{"formula": "CeMn2SnO6", "sg": "R3", "xc": "a test of r2SCAN+U's magnetic order (no splitting calculated)", "remark": "not an altermagnet", "mean altermagnetic splitting in HSE06 [eV]": 0.000}
{"formula": "HfV2B2", "sg": "I4/mmm", "xc": "r2SCAN", "shear modulus [GPa]": 143.2, "Young's modulus [GPa]": 355}
{"formula": "BaSi2O5", "sg": "C2/c", "xc": "r2SCAN", "net magnetic moment [μB per atom]": 0.0}
{"formula": "Y5Ge6", "sg": "Cmmm", "xc": "r2SCAN", "volume [Å³ per atom]": 22}
{"formula": "KAlH4", "sg": "Pnma", "xc": "r2SCAN", "bulk modulus [GPa]": 13}
{"formula": "Cd2ZnTe2Se", "sg": "P3m1", "xc": "r2SCAN+rVV10", "bulk modulus [GPa]": 49}
{"formula": "B2 HfCo", "sg": "Pm-3m", "xc": "r2SCAN", "formation energy [eV per atom]": -0.4, "expt.": "formation enthalpy -0.4436 eV/atom (298 K, direct synthesis calorimetry)"}
{"formula": "double perovskite Ba2MnWO6", "xc": "r2SCAN", "net magnetic moment [μB per atom]": 0.0}
{"formula": "BaB2Se6", "sg": "Cmce", "xc": "HSE06+D3", "formation energy [eV per atom]": -0.7}
{"formula": "RhCu8", "sg": "I4/mmm", "xc": "the RPA on the bulk modulus (on r2SCAN's orbitals)", "bulk modulus by the RPA [GPa]": 153}
{"formula": "CaCo2O4", "sg": "I4_1/a", "xc": "r2SCAN+U", "remark": "without LO-TO splitting", "highest zone-center phonon frequency [cm⁻¹]": 671}
{"formula": "Nb4GaC2", "sg": "P6_3/mmc", "xc": "r2SCAN", "density [g/cm³]": 7.68, "energy above competing phases [meV/atom]": 73, "cohesive energy [eV/atom]": 6.80, "states at Fermi level [per eV per atom]": 0.56}